First-principles data

formula; space group; case; functional; remark; result; measured
trigonal WScAcO6; P312; -; HSE06+BSE; -; "lowest direct exciton binding energy 1.136 eV; photon energy of the first optically allowed exciton resonance 3.999 eV; BSE refractive index at 589 nm 2.138"; -
triclinic AlInBeSeS3; P1; -; DFT (r2SCAN); -; V/N 21.8 A^3/atom; -
rhombohedral RuLaAs2; R-3m; -; hybrid DFT (HSE06); -; "DOS within ~0.2 eV of EF 0.401 states/eV per atom; mean magnitude of the group velocity on the Fermi surface 5.504 10⁵ m/s"; -
trigonal Ta4W3Nb2; P-3m1; on the lattice of Nb2W3Mo4; DFT (PBEsol); -; lowest Γ-point phonon frequency excluding acoustic modes (imaginary reported as negative) 99.48 1/cm; -
orthorhombic RuHf2N3; Immm; on the lattice of Hf2NbN3; HLE17; -; DOS within ~0.2 eV of EF 0.252 states/eV per atom; -
tetragonal Al8CoNb2; P4/mmm; -; SCAN; -; V/N 15.3 A^3/atom; -
tetragonal aluminum monoxycarbide (Al2CO); P-4m2; -; DFT (r2SCAN); -; heat of formation -1.47 eV atom⁻¹; -
tetragonal CuPt2W; P4/mmm; +1.5% biaxial strain in the (100) plane; r²SCAN+SOC; -; V/N 14.6 A^3/atom; -
rhombohedral PtLa2S; R-3m; on the lattice of La2PtSe; DFT (PBEsol); -; lowest Γ-point phonon frequency excluding acoustic modes (imaginary reported as negative) 65.93 1/cm; -
orthorhombic AlCuPt; Ama2; -; DFT (r2SCAN); -; heat of formation -0.62 eV atom⁻¹; -
rhombohedral AlGa4N3Sb2; R3m; -; HISS; -; calculated bandgap energy 0.00 eV; -
cubic AlLiC; F-43m; -; DFT (PBEsol); -; electron effective mass m* 0.26 m0; -
tetragonal SrGeSSe; P4/mmm; -; PET-OMat-S (machine-learned potential); -; lowest Γ-point phonon frequency excluding acoustic modes (imaginary reported as negative) -185.4 1/cm; -
Y2LaGaN; P4/mmm; -; PET-MAD-S 1.6 (machine-learned potential); without LO-TO splitting; highest-frequency Γ mode without LO–TO splitting 360 1/cm; -
tetragonal In2Al2AsBi3; P-4m2; -; DFT (r2SCAN); -; V/N 32.5 A^3/atom; -
cubic SnRhScMg; F-43m; -; PET-OMAD-S (machine-learned potential); -; V/N 18.0 A^3/atom; -
trigonal ZrHf3Se8; P-3m1; at 2 GPa; rVV10; -; lowest Γ-point phonon frequency excluding acoustic modes (imaginary reported as negative) 19.41 1/cm; -
MgSi; Pnma; -; r²SCAN-L; -; DOS within ~0.4 eV of EF 0.267 states/eV per atom; -
hexagonal La2CSe; P6_3/mmc; -; mBEEF; -; heat of formation -1.16 eV atom⁻¹; -
cubic magnesium hexafluorotitanate (MgTiF6); Fm-3m; -; DFT (r2SCAN); -; V/N 14.1 A^3/atom; -
D022 Ni3W; -; -; hybrid DFT (HSE06); -; heat of formation 0.08 eV atom⁻¹; -
Hf2ZrN; Immm; -; PET-OMat-S (machine-learned potential); -; lowest Γ-point phonon frequency excluding acoustic modes (imaginary reported as negative) 108.4 1/cm; -
orthorhombic Zn3Zr2Ge; Pmm2; -; N12; -; heat of formation -0.45 eV atom⁻¹; -
tetragonal Zn2MgO3; I-4m2; -0.75% biaxial strain in the (110) plane; DFT (PBEsol); -; "strain energy per atom 0.468 meV atom⁻¹; average of the two in-plane principal stresses (tension taken as positive) -0.765 GPa"; -
trigonal Ga8TeSe7; P3m1; -; rVV10; -; lowest Γ-point phonon frequency excluding acoustic modes (imaginary reported as negative) 11.89 1/cm; -
tetragonal AgKRb4Te2H2; I4/mmm; -; vdW-DF2; -; K0 16 GPa; -
Li2O; Fm-3m; +3% uniaxial strain along [001]; r²SCAN+D4; -; εs 7.2; Li2O (Fm-3m): static permittivity 8.06 (by infrared reflectivity, on a single crystal)
rhombohedral Li4SSe; R-3m; -; DFT (r2SCAN); -; electron effective mass m* 0.38 m0; -
tetragonal Rb2AsBr5; I4mm; -; DFT (PBEsol); -; "direction-averaged optical dielectric constant 3.610; isotropically averaged refractive index n(λ → ∞) 1.900; extraordinary minus ordinary refractive index -0.211"; -
trigonal Y3Sb2Te; P-3m1; -; SG4; -; DOS within ~0.2 eV of EF 0.295 states/eV per atom; -
tetragonal Nb3Si2; P4/mbm; -; DFT (PBEsol); -; V/N 15.6 A^3/atom; -
orthorhombic calcium peroxide (CaO2); Immm; -0.75% biaxial strain in the (100) plane; DFT (PBEsol); -; V/N 12.5 A^3/atom; -